{"compound": "Yb2InGe2", "space_group": "P4/mbm", "method": "DFT (r2SCAN)", "formation enthalpy [eV atom⁻¹]": -0.72}
{"compound": "Co3Fe2TiO8", "space_group": "No. 166", "method": "DFT (r2SCAN)", "theoretical energy gap [eV]": 0.76}
{"compound": "ThNi8BeSi4", "space_group": "No. 140", "method": "DFT (r2SCAN)", "theoretical energy gap [eV]": 0.00}
{"compound": "beryllia", "space_group": "No. 194", "method": "r2SCAN+rVV10", "K0 [GPa]": 111, "experiment": "BeO (P63mc): bulk modulus 224.4 GPa (ground-state structure, not zinc-blende)"}
{"compound": "LaBiTe3", "space_group": "No. 160", "method": "hybrid DFT (HSE06)", "theoretical smallest direct band-gap energy Eg,dir [eV]": 1.36}
{"compound": "elpasolite Cs2KScCl6", "space_group": "Fm-3m", "method": "DFT (r2SCAN)", "formation enthalpy [eV atom⁻¹]": -2.42}
{"compound": "half-Heusler MnAuSn", "method": "DFT (PBE)", "magnetic moment per atom [μB/atom]": 1.36, "experiment": "saturation moment per atom 1.267 μB (saturation magnetisation)"}
{"compound": "UTa3C2N2", "space_group": "No. 187", "method": "DFT (r2SCAN)", "magnetic energy difference ΔE = E_other − EFM (lowest-energy other order) [meV per magnetic atom]": -43}